Calculated properties

Q: What does DFT (LDA) give for a Mg substitutional on Si (next to 1 Ge and 3 Si) in trigonal ordered Ge₀.₂₅Si₀.₇₅ (No. 156) (substituted fraction x = 1/27)?
A: The cell parameter a is 3.849 angstrom, the lattice parameter c is 6.414 angstrom, the average distance from the dopant site to its 4 nearest neighbors is 2.548 angstrom and the relative change in volume per atom is 1.312 %.

Experiment gives Mg0.5Zn0.5O (alloy, P63mc) a band gap of 4.5 eV (film).
Task: estimate the HSE06@PBE result for the (112̄0) surface plane of rhombohedral ordered Mg₀.₅Zn₀.₅O (No. 166) (slab thickness = 9.0 Å).
Answer: computed electronic band gap 2.86 eV

Task: estimate the PBEsol+D3(BJ) result for a neutral Mg vacancy in a sheet of Mg2SnBr6 (27-atom cell).
Answer: VBM depth below vacuum 6.40 eV

Q: What does DFT (LDA) give for the (110) surface plane of cubic MoRuSi (No. 216) (slab thickness = 6.1 Å)?
A: The workfunction is 4.38 eV.

Task: estimate the DFT-PBEsol result for the (100) surface plane of orthorhombic ordered PdGe₀.₅Si₀.₅ (No. 31) (slab thickness = 3.5 Å).
Answer: mean density of states in a window of roughly ±0.2 eV centred on EF 0.415 states/eV per atom

Task: estimate the HSE06@PBE result for the (100) surface plane of tetragonal InAl₂P₃ (No. 119) (slab thickness = 7.9 Å).
Answer: VBM depth below vacuum 5.95 eV

Q: What does DFT-PBEsol give for tetragonal Cu₂Al₃ (No. 139)?
A: The cell parameter a is 2.756 angstrom, the lattice parameter c is 18.17 angstrom, the density is 5.008 g/cm3, the average nearest-neighbor distance ⟨dNN⟩ is 2.603 angstrom and the minimum nearest-neighbour distance is 2.600 angstrom.

In experiments on BaFCl (P4/nmm), the volume is 23.25 Å³/atom (diffraction).
Task: estimate the DFT (LDA) result for PbFCl-type BaFCl.
Answer: V/N 21.8 Å^3/atom